When SeF4 (P212121, orthorhombic) is calculated with PBE+D3(BJ), the cell volume per atom is 16 Å^3/atom.
As measured, CsI (Pm-3m) has a volume of 47.62 Å³/atom (diffraction). We ran r²SCAN on CsCl-type CsI (Pm-3m) and found that its cell volume per atom is 49 Å^3/atom.
When cadmium chromium manganese oxide (Cd2CrMnO5) (Ima2, orthorhombic) is calculated with PBE+U, the largest local magnetic moment (spin contribution) is 4.150 Bohr magnetons.
When TiSi (Fm-3m) is calculated with SCAN, the cell volume per atom is 16 Å^3/atom.
We ran LDA on a free-standing 2D crystal of HfSSe (remark: doubtful) and found that its ionization potential is 5.8 eV.
When ordered W0.5Mo0.5Si2 (Cmmm, orthorhombic) (+1.5% biaxial strain in the (100) plane) is calculated with LDA, the minimum optical phonon frequency ω_min at the Γ point (imaginary modes negative) is 175.7 cm⁻¹.
When tin telluride (SnTe) (Pnma, orthorhombic) is calculated with LDA, the density of states within about 0.2 eV of the Fermi energy is 0.027 states/eV per atom.
We ran PET-OMat-S+D3(BJ) (machine-learned potential) on ordered Si0.5Ge2.5P4 (Cc, monoclinic) and found that its Voigt–Reuss–Hill shear modulus is 26.93 GPa and its E_Hill is 67.97 GPa.
When copper aluminum sulfide (Cu3Al2S6) (R3, rhombohedral) is calculated with r²SCAN, the cell volume per atom is 19 Å^3/atom.
We ran PET-OMAD-S (machine-learned potential) on HfSi7C8 (P3m1, trigonal) and found that its E_form is -0.2 eV per atom.
When Ge2GaSbTe5 (R3m, rhombohedral) is calculated with rev-vdW-DF2, the density of states within about 0.2 eV of the Fermi energy is 0.336 states/eV per atom.
We ran GGA-PBE on half-Heusler CoNbSb and found that its cell volume per atom is 18 Å^3/atom.
We ran GFN1-xTB (tight binding) on 3R-MoSSe (R3m, rhombohedral) (remark: doubtful: it relaxed to a cell whose proportions differ from the given one's by over 8%) and found that its cell volume per atom is 19 Å^3/atom.
When CoInTeSe (P3m1, trigonal) is calculated with GGA-PBEsol, the density of states within about 0.2 eV of the Fermi energy is 0.438 states/eV per atom and the avg. Fermi velocity vF is 4.226 10⁵ m/s.
When MgBa2B6O12 (R-3, rhombohedral) (at 4.5 GPa) is calculated with GGA-PBE, the electron effective mass m* is 0.53 m₀.
We ran PET-OMAD-S (machine-learned potential) on ordered Mg0.6Zn0.4O (C2/m, monoclinic) (+1.6% biaxial strain in the (001) plane) and found that its E_strain is 4.375 meV atom⁻¹ and its ⟨σ∥⟩ (tension positive) is 4.452 GPa.
We ran LDA on thorium cobalt germanide (ThCo2Ge2) (P4/nmm, tetragonal) (spins ferromagnetic) and found that its density of states within about 0.2 eV of the Fermi energy is 0.915 states/eV per atom.
When lithium vanadium fluoride (LiVF3) (R-3, rhombohedral) (-1% biaxial strain in the (0001) plane) is calculated with GGA-PBEsol, the largest local magnetic moment (spin contribution) is 2.235 Bohr magnetons, the E_strain is 0.893 meV atom⁻¹ and the ⟨σ∥⟩ (tension positive) is -0.856 GPa.
When YAl4N5 (R-3m) is calculated with GGA-PBE, the cell volume per atom is 10 Å^3/atom.
Experimentally, RbO3Cl (R3m) has a volume of 17.51 Å³/atom (diffraction). When RbO3Cl (R3m) is calculated with PET-MAD-S 1.6 (machine-learned potential) (remark: doubtful: it relaxed to a cell whose proportions differ from the given one's by over 8%), the cell volume per atom is 17 Å^3/atom.
When titanium vanadium oxide (TiVO4) (Pc, monoclinic) (-1.5% uniaxial strain along [010]) is calculated with GGA-PBEsol, the cell volume per atom is 10 Å^3/atom.
When 4H-Ge (-2% biaxial strain in the (0001) plane) is calculated with Tersoff (force field), the minimum optical phonon frequency ω_min at the Γ point (imaginary modes negative) is 78.01 cm⁻¹.
In experiments on RuTi (Pm-3m), the volume is 14.47 Å³/atom (diffraction). We ran GGA-PBE on B2 RuTi (Pm-3m, cubic) and found that its cell volume per atom is 15 Å^3/atom.
Measurements on GaN (P63mc) find a volume of 11.52 Å³/atom (diffraction). We ran GFN1-xTB (tight binding) on zinc-blende GaN (F-43m) and found that its cell volume per atom is 13 Å^3/atom.